BeGeP2 [I-42d], temperature: 300, carriers: holes, doping: 19 by AMSET in r2SCAN with spin-orbit coupling -> mobility of holes at 300 K by AMSET 461 cm²/(V s), Seebeck coefficient with 10¹⁹ holes per cm³ at 300 K by AMSET 318 μV/K, peak power factor with holes at 300 K by AMSET 44.1 μW/(cm K²)
Ta2Pd3Se8 [Pbam], temperature: 300, carriers: holes, doping: 19 by AMSET, without screening, in r2SCAN with spin-orbit coupling -> mobility of holes at 300 K by AMSET 23 cm²/(V s), Seebeck coefficient with 10¹⁹ holes per cm³ at 300 K by AMSET 396 μV/K, peak power factor with holes at 300 K by AMSET 7.1 μW/(cm K²)
AgCuCdSiS4 [I-4] by AMSET without the carriers' screening of phonons (r2SCAN's bands fitted to HSE06's, with spin-orbit coupling) -> mobility of holes at 300 K by AMSET 16 cm²/(V s), peak power factor with holes at 300 K by AMSET 9.4 μW/(cm K²), Seebeck coefficient with 10¹⁹ holes per cm³ at 300 K by AMSET 395 μV/K, peak figure of merit with holes at 300 K for an assumed lattice 0.23, mobility of holes at 300 K by AMSET along the second-best axis 16 cm²/(V s), rate at which polar phonons scatter holes in the pure crystal at 300 K 87.6 per ps
wurtzite-stannite Cu2CdGeS4 [Pmn21] by AMSET without the carriers' screening of phonons (r2SCAN's bands fitted to HSE06's, with spin-orbit coupling) -> mobility of holes at 300 K by AMSET 40 cm²/(V s), peak power factor with holes at 300 K by AMSET 9.1 μW/(cm K²), Seebeck coefficient with 10¹⁹ holes per cm³ at 300 K by AMSET 317 μV/K, peak figure of merit with holes at 300 K for an assumed lattice 0.18, mobility of holes at 300 K by AMSET along the second-best axis 26 cm²/(V s), rate at which polar phonons scatter holes in the pure crystal at 300 K 43.3 per ps; vs measured: hole mobility 15 cm²/(V s) (single crystal, 290 K, Hall mobility, Hall effect)
In4Se3 [Pnnm], temperature: 300, bands: hse06, carriers: holes, doping: 19 by AMSET without the carriers' screening of phonons (r2SCAN's bands fitted to HSE06's, with spin-orbit coupling) -> mobility of holes at 300 K by AMSET 106 cm²/(V s), mobility of holes at 300 K by AMSET along the second-best axis 56 cm²/(V s), share of polar phonons in the pure crystal's scattering of holes at 300 K 96 %, rate at which polar phonons scatter holes in the pure crystal at 300 K 60.8 per ps, mobility with 10¹⁹ holes per cm³ at 300 K by AMSET 88 cm²/(V s), conductivity with 10¹⁹ holes per cm³ at 300 K by AMSET 142 S/cm
CdZnGe2P4 [I-4], temperature: 300, carriers: holes, doping: 19 by AMSET in r2SCAN with spin-orbit coupling -> mobility of holes at 300 K by AMSET 272 cm²/(V s), Seebeck coefficient with 10¹⁹ holes per cm³ at 300 K by AMSET 315 μV/K
HgBeS2 [I-42d], temperature: 300, carriers: holes, doping: 19 by AMSET in r2SCAN with spin-orbit coupling -> mobility of holes at 300 K by AMSET 12 cm²/(V s), Seebeck coefficient with 10¹⁹ holes per cm³ at 300 K by AMSET 311 μV/K, peak power factor with holes at 300 K by AMSET 18.6 μW/(cm K²)